DFT results

scheelite-type PbMoO4 (lattice parameters and atomic positions from r2SCAN+rVV10) was studied in DFT (r2SCAN), where its electronic permittivity equals 5.03. Experimentally, ZnGeAs2 (I-42d) has a formation enthalpy of -73.2 kJ/mol, or -0.19 eV/atom. Within DFT-PBEsol, chalcopyrite ZnGeAs2 (No. 122) is found to have a formation energy of -0.13 eV per atom. Within vdW-DF-cx, nickelphosphide (Ni3P) is found to have a spin moment of Ni of 0.00 μB. As measured, TeO2 (P41212) has an optical gap of 3.69 eV (from a Tauc plot for an indirect gap, at room temperature, by diffuse reflectance, on a powder). Within r²SCAN+D3, alpha-TeO2 is found to have a computed band gap of 3.45 eV.